Calculated properties

formula  space group  theory  result  experimental value
Lu2CS  R-3m  r2SCAN meta-GGA  calculated bandgap 0.00 eV  -
Ti2AuN  P63/mmc  DFT (PBEsol)  atomic volume 13.0 Å³ per atom  -
Cs2O  P21/c  DFT (PBE)  atomic volume 37.1 Å³ per atom  Cs2O (R-3m): volume 33.10 Å³/atom (diffraction)
cesium lithium scandium sulfide CsLiSc2S4  R-3m  HSE06 hybrid DFT  calculated bandgap 2.50 eV  -
YAlCO  P63mc  r2SCAN+D4  net magnetic moment μ 0.00 μ_B/atom  -
zirconium titanium tantalum boride ZrTiTaB6  P-6m2  r2SCAN meta-GGA  modulus of rigidity 237 GPa; tensile modulus 551 GPa  -
sodium niobium chloride NaNbCl6  R3  r2SCAN+rVV10  formation energy from the elements -1.71 eV/atom  -
Ti3Pt4 intermetallic  R-3  r2SCAN meta-GGA  net magnetic moment μ 0.00 μ_B/atom  -
silver yttrium telluride AgYTe2  P-421m  HSE06 hybrid DFT  calculated Eg (direct) 1.52 eV; D_calc 6.29 g cm⁻³; energy relative to the most stable decomposition products -16 meV/atom  density 6.45 g/cm³ (tetragonal, AgGdTe2 type, X-ray)
technetium bromide TcBr3  R-3c  r2SCAN+rVV10  D_calc 5.73 g cm⁻³; energy relative to the most stable decomposition products 97 meV/atom; cohesion energy 3.21 eV/atom; density of states at the Fermi energy 0.34 per eV per atom  -
ZrTiAl4 intermetallic  F-43m  r2SCAN meta-GGA  K0 121 GPa  -
α-BaAlF5  -  HSE06 hybrid DFT  calculated bandgap 9.78 eV  -